Sc2Pd2In (space group P4/mbm) / r2SCAN meta-GGA / bulk modulus 109 GPa
Ba6Rh2Pt (space group P-31m) / r2SCAN meta-GGA / bulk modulus 24 GPa
Al4RuCa (space group No. 51) / r2SCAN meta-GGA / bulk modulus 79 GPa
Ta5N6 (space group No. 193) / r2SCAN meta-GGA / bulk modulus 309 GPa; vs experiment: bulk modulus = 287 GPa (powder, synchrotron XRD in a diamond anvil cell to 41 GPa)
Y2Ir3ZnGa4 (space group P-4m2) / r2SCAN meta-GGA / bulk modulus 136 GPa
AgLaO2 (space group No. 166) / r2SCAN meta-GGA / bulk modulus 99 GPa
ordered In0.5Ga1.5O3 (space group No. 2) / r2SCAN meta-GGA / bulk modulus 165 GPa
Y8AsTe3S3 (space group No. 166) / r²SCAN+rVV10 / bulk modulus 73 GPa
Y4NSe2S (space group No. 10) / r2SCAN meta-GGA / bulk modulus 98 GPa
Ga3NiCa3Si2 (space group No. 189) / r2SCAN meta-GGA / bulk modulus 70 GPa
Ga4AuIrY2 (space group No. 38) / r2SCAN meta-GGA / bulk modulus 111 GPa
Mn3MgO7 (space group No. 148) / r²SCAN+U / bulk modulus 108 GPa
Al2Ca3N4 (space group No. 58) / r2SCAN meta-GGA / bulk modulus 113 GPa
SnLa2SrO (space group No. 123) / r²SCAN+rVV10 / bulk modulus 68 GPa
Sn2InNi9 (space group No. 123) / r2SCAN meta-GGA / bulk modulus 181 GPa
WMoPt4 (space group P4/mmm) / r2SCAN meta-GGA / bulk modulus 276 GPa
Hf4CoAg (space group P4/mmm) / r2SCAN meta-GGA / bulk modulus 125 GPa
Ca2RhBi2 (space group C2/m) / r²SCAN+rVV10 / bulk modulus 52 GPa
CaLaCuTeS2 (space group Cmcm) / r²SCAN+rVV10 / bulk modulus 43 GPa
C9H12N2O3 (space group No. 2) / r²SCAN+rVV10 / bulk modulus 15 GPa
CrW4Ta3 (space group No. 123) / r2SCAN meta-GGA / bulk modulus 266 GPa
TeSeO4 (space group Cc) / r2SCAN meta-GGA / bulk modulus 35 GPa
ordered Mg0.5Zn0.5Co2S4 (space group No. 216) / r2SCAN meta-GGA / bulk modulus 111 GPa
V3GaO8 (space group No. 8) / r²SCAN+U / bulk modulus 149 GPa